zinc telluride (space group P6_422, No. 181)
functional: r²SCANh
calculated maximum gap around the Fermi energy: 1.471 eV
calculated HOMO-LUMO energy gap ΔEHL: 1.471 eV
lab value: ZnTe (F-43m): band gap = 2.26 eV (298 K)

Al2SiO5 (space group Pnnm), Ni substituting for Al (6-fold site), 1 in 8
functional: HISS
calculated maximum gap around the Fermi energy: 3.850 eV
calculated HOMO-LUMO energy gap ΔEHL: 3.850 eV
net spin magnetic moment per cell: 1 Bohr magnetons
highest spin magnetic moment among all atomic sites: 0.926 Bohr magnetons
lab value: undoped Al2SiO5 (andalusite, Pnnm): band gap = 9.2 eV (300 K, normal-incidence specular reflectance)

ZnCa2O3 (space group Immm, No. 71), neutral point defect Ca_Zn, cell size N_atoms = 30
functional: DSH
calculated maximum gap around the Fermi energy: 6.045 eV
calculated HOMO-LUMO energy gap ΔEHL: 6.045 eV

HgAg2GeTe4 (space group I-4, No. 82), neutral point defect V_Ag (site 2 of 2), cell size N_atoms = 32
functional: r2SCAN meta-GGA
calculated maximum gap around the Fermi energy: 0.284 eV
calculated HOMO-LUMO energy gap ΔEHL: 0.000 eV

strontium lutetium oxide (space group Fddd, No. 70), point defect K_Sr, 1 out of 4
functional: DD-PBE0
calculated maximum gap around the Fermi energy: 4.567 eV
net spin magnetic moment per cell: 1 Bohr magnetons
highest spin magnetic moment among all atomic sites: 0.185 Bohr magnetons

cinnabar-type cadmium telluride, point defect Mg_Cd, 1 out of 12
functional: HSEsol
calculated maximum gap around the Fermi energy: 1.062 eV
calculated HOMO-LUMO energy gap ΔEHL: 1.062 eV
lab value: undoped CdTe (zincblende, F-43m): band gap = 1.4 eV

TaNbN2 (space group Imm2)
functional: rSCAN
calculated maximum gap around the Fermi energy: 0.538 eV
calculated HOMO-LUMO energy gap ΔEHL: 0.538 eV

Rb2CuVS4 (space group Fddd), Mo substituting for V, 1 in 4
functional: HSE06 hybrid DFT
remark: doubtful
calculated maximum gap around the Fermi energy: 1.212 eV

SnO (space group Pca21)
functional: HSE06 hybrid DFT
calculated maximum gap around the Fermi energy: 2.261 eV
calculated HOMO-LUMO energy gap ΔEHL: 2.261 eV
lab value: SnO (P4/nmm): band gap = 0.7 eV (indirect, approximate)

Cd2SeTe (space group Pmm2, No. 25), neutral point defect V_Cd (site 1 of 6), cell size N_atoms = 24
functional: HSE06 hybrid DFT
remark: doubtful: the moment doesn't fit the electron count, so bands are partly filled on this k-mesh
calculated maximum gap around the Fermi energy: 1.157 eV
calculated HOMO-LUMO energy gap ΔEHL: 0.000 eV
net spin magnetic moment per cell: 1.25 Bohr magnetons
highest spin magnetic moment among all atomic sites: 0.250 Bohr magnetons

wurtz-kesterite ZnLi2GeSe4, point defect Sb_Se (site 3 of 4), 1 out of 16
functional: HSE06 hybrid DFT
calculated maximum gap around the Fermi energy: 1.270 eV
calculated HOMO-LUMO energy gap ΔEHL: 1.270 eV
net spin magnetic moment per cell: 1 Bohr magnetons
highest spin magnetic moment among all atomic sites: 0.345 Bohr magnetons
lab value: undoped ZnLi2GeSe4 (monoclinic, Pc): band gap = 1.86 eV

wurtzite-stannite MnCu2GeSe4, neutral point defect V_Ge, cell size N_atoms = 32
functional: HSE06 hybrid DFT
calculated maximum gap around the Fermi energy: 0.368 eV
calculated HOMO-LUMO energy gap ΔEHL: 0.000 eV
net spin magnetic moment per cell: 16 Bohr magnetons
highest spin magnetic moment among all atomic sites: 4.403 Bohr magnetons
lab value: undoped MnCu2GeSe4 (Pmn21): band gap = 1.48 eV

Ga2InP3 (space group Pmn2_1, No. 31), point defect Ge_P (next to 1 Ga and 3 In), 1 out of 12
functional: DFT-LDA
calculated maximum gap around the Fermi energy: 0.387 eV
calculated HOMO-LUMO energy gap ΔEHL: 0.000 eV

CrBa5N5 (space group C2/m, No. 12)
functional: HSE06 hybrid DFT
calculated maximum gap around the Fermi energy: 0.741 eV
calculated HOMO-LUMO energy gap ΔEHL: 0.463 eV

Ga2In3N5 (space group Imm2, No. 44), neutral point defect In_Ga, cell size N_atoms = 30
functional: RS-DDH
calculated maximum gap around the Fermi energy: 1.025 eV
calculated HOMO-LUMO energy gap ΔEHL: 1.025 eV

mercury selenide (space group Pnma, No. 62), neutral point defect Se_Hg, cell size N_atoms = 32
functional: PBE0
calculated maximum gap around the Fermi energy: 1.577 eV
calculated HOMO-LUMO energy gap ΔEHL: 1.577 eV
lab value: undoped HgSe (F-43m): band gap = 0.0 eV (zero-gap material)

SnSi13 (space group Imm2, No. 44), point defect B_Si (site 1 of 7), 1 out of 26
functional: r2SCAN meta-GGA
calculated maximum gap around the Fermi energy: 0.271 eV
calculated HOMO-LUMO energy gap ΔEHL: 0.000 eV

strontium orthogermanate (space group P2_1/c, No. 14), point defect Si_Ge, 1 out of 4
functional: HSE06 hybrid DFT
calculated maximum gap around the Fermi energy: 5.599 eV
calculated HOMO-LUMO energy gap ΔEHL: 5.599 eV

TlTaF6 (space group R-3m), neutral Ta interstitial, 24-atom cell
functional: HSE06 hybrid DFT
calculated maximum gap around the Fermi energy: 2.079 eV
calculated HOMO-LUMO energy gap ΔEHL: 1.477 eV
net spin magnetic moment per cell: 1 Bohr magnetons
highest spin magnetic moment among all atomic sites: 0.425 Bohr magnetons

Ag13AlGa12O26 (space group R-3)
functional: HSE06 hybrid DFT
calculated maximum gap around the Fermi energy: 2.095 eV
calculated HOMO-LUMO energy gap ΔEHL: 2.095 eV

ZrTeS4, point defect Sb_S (next to 2 Te and 1 Zr) in a sheet, 1 out of 48
functional: r2SCAN meta-GGA
remark: doubtful: the cells may differ in a second way, such as a distortion that only some of them made, so their differences needn't come from the stated change
calculated maximum gap around the Fermi energy: 1.096 eV
calculated HOMO-LUMO energy gap ΔEHL: 0.345 eV

Lu2Ba2O5 (space group P4/mmm, No. 123), point defect Zr_Lu, 1 out of 8
functional: mBEEF
calculated maximum gap around the Fermi energy: 1.862 eV
calculated HOMO-LUMO energy gap ΔEHL: 0.484 eV

Li5HF4 (space group R-3m, No. 166), neutral point defect V_Li (site 2 of 3), cell size N_atoms = 40
functional: r²SCAN+rVV10
calculated maximum gap around the Fermi energy: 5.505 eV
calculated HOMO-LUMO energy gap ΔEHL: 0.000 eV

LaRbSiC4N8 (space group I-4, No. 82), neutral point defect V_N (3-fold site), cell size N_atoms = 30
functional: DD-r²SCANH
remark: doubtful
calculated maximum gap around the Fermi energy: 3.184 eV